formula & symmetry & system & functional & remark & magnetic moment per atom [μB per atom] & measured \\
\hline
Fe14CoNi & Cmmm & -1% biaxial strain in the (001) plane & GGA-PBE & - & 2.28 & - \\
Fe2RhCo & Cmmm & +1% biaxial strain in the (100) plane & GGA-PBE & - & 2.14 & - \\
potassium strontium vanadium oxide KSrVO₄ & P2₁2₁2₁ & - & r²SCAN & - & 0.00 & - \\
Sb₂TaReO₈ & I4̄ & - & AM05 & - & 0.00 & - \\
MnS2 & Fd-3m & - & GGA-PBE & - & 0.96 & - \\
cesium gold manganese chloride Cs₂AuMnCl₆ & P3̄m1 & pressure: 6 GPa & GGA-PBEsol & - & 0.41 & - \\
FePt₄Co₃ intermetallic & P4̄m2 & -0.75% isotropic strain within the (001) plane & GGA-PBEsol & - & 1.14 & - \\
terbium lanthanum telluride TbLaTe₆ & - & freestanding sheet, -0.8% in-plane biaxial strain & r²SCAN & - & 0.75 & - \\
ordered VS₀.₅SeTe₀.₅ & P3m1 & - & r²SCAN & - & 0.32 & - \\
CeCuSn & P63mc & - & PBE+D3 & - & 0.29 & saturation moment per atom = 0.3333 μB (in a saturating field, 5 K, VSM magnetisation at 80 kOe) \\
Ag2V9O19 & C2/m & - & PBE+U & - & 0.30 & - \\
cubic Mn₃Ga & Fm3̄m & - & GGA-PBEsol & not the ground state & 0.74 & Mn3Ga (cubic D0_3, Fm-3m): saturation moment per atom = 0.133 μB (film, 300 K, on V-buffered MgO, possible atomic disorder) \\
niobium cobalt nickel silicide NbCoNiSi₂ & I4̄m2 & - & GGA-PBE & - & 0.08 & - \\
WTiV2O8 & P2/m & at 2 GPa & GGA-PBE & - & 0.28 & - \\
hexagonal Laves phase NbFe₂ & - & - & TPSS & - & 0.67 & - \\
hafnium chromium nitride HfCrN₂ & P6̄m2 & with the lattice vectors of HfTiN₂ & GGA-PBE & - & 0.46 & - \\